With LDA, we obtain for B3PAsSb (space group P3m1, No. 156) a bulk modulus of 138 GPa.
Calculations on ordered In0.2Sc0.8N (space group I4/m, No. 87) with r²SCAN+D3(BJ)-ATM yield a bulk modulus of 211 GPa.
Calculations on ordered Hf0.25Zr0.75S2 (space group P-43m, No. 215) with SevenNet-0+D3(BJ) (machine-learned potential) yield a bulk modulus of 125 GPa.
With PBE, we obtain for TiN (space group P63/mmc) a bulk modulus of 276 GPa. Experimentally, TiN (cubic, Fm-3m) has a bulk modulus of 325 GPa.
Calculations on wurtzite CdTe (space group P63mc) with PBEsol+D3(BJ) yield a bulk modulus of 46 GPa. In experiments on CdTe (F-43m), the bulk modulus is 42.4 GPa.
Calculations on TlAlPAs (space group P3m1) with PBEsol yield a bulk modulus of 63 GPa.
Calculations on YInAlN3 (space group P21) with SevenNet-l3i5 (machine-learned potential) yield a bulk modulus of 139 GPa.
Calculations on Ba2AlTaO6 (space group P4/mmm) with SevenNet-l3i5+D3(BJ) (machine-learned potential) yield a bulk modulus of 157 GPa.